First-principles data

r2SCAN+rVV10 gives monoclinic Bi$_{2}$Se$_{3}$ (dibismuth triselenide) (space group #8) a calculated energy gap of 0.62 eV. Experimentally, Bi2Se3 (tetradymite type, R-3m) has a band gap of 0.28 eV.
HSE predicts that orthorhombic GaDy$_{3}$S$_{6}$ (space group #36) (remark: 4f levels left out) has a calculated energy gap of 3.04 eV. As measured, GaDy3S6 (Cmc21) has a band gap of 2.8 eV (powder, optical absorption edge).
GGA-PBEsol predicts that orthorhombic NbTiInN$_{4}$ (space group #46) has a calculated energy gap of 0.74 eV.
r²SCAN predicts that trigonal Cu$_{2}$Ti$_{4}$C$_{2}$N (space group #164) has a calculated energy gap of 0.00 eV.
GW (G₀W₀@PBE) predicts that demicheleite-(Br) (BiSBr) (space group Pnma) (start: PBE) has a calculated energy gap of 2.65 eV. In experiments on it, the optical gap is 1.96 eV (optical absorption).
r2SCAN+rVV10 gives orthorhombic BeCu$_{2}$F$_{6}$ (space group #62) a calculated energy gap of 1.53 eV.
HSE predicts that ThSn2O4 (space group I4/mmm) has a calculated energy gap of 2.06 eV.
HSE gives tetragonal LiNa$_{3}$K$_{2}$Sb$_{2}$ (space group #115) a calculated energy gap of 1.60 eV.
HSE gives tetragonal MgLa$_{2}$O$_{4}$ (space group #138) a calculated energy gap of 4.63 eV.
DD-r2SCANH with spin-orbit coupling predicts that orthorhombic Rb$_{2}$TiO$_{3}$ (rubidium metatitanate) (space group #63) has a calculated energy gap of 7.05 eV.
r²SCAN predicts that Au2Ga2Sb (space group I4/mmm) has a calculated energy gap of 0.00 eV.
HSE gives K2NiS2 (space group Immm) a calculated energy gap of 2.60 eV.
HSE predicts that monoclinic Cr$_{3}$BiSe$_{6}$ (space group #12) has a calculated energy gap of 0.78 eV.
HSE predicts that hexagonal LiBH$_{4}$ (lithium tetrahydridoborate) (space group #186) has a calculated energy gap of 7.75 eV.
G0W0 with spin-orbit coupling predicts that tetragonal BiSr$_{2}$H (space group #129) has a calculated energy gap of 1.25 eV.
r2SCAN+rVV10 gives monoclinic Ni$_{2}$Cs$_{3}$P$_{2}$ (space group #12) a calculated energy gap of 0.00 eV.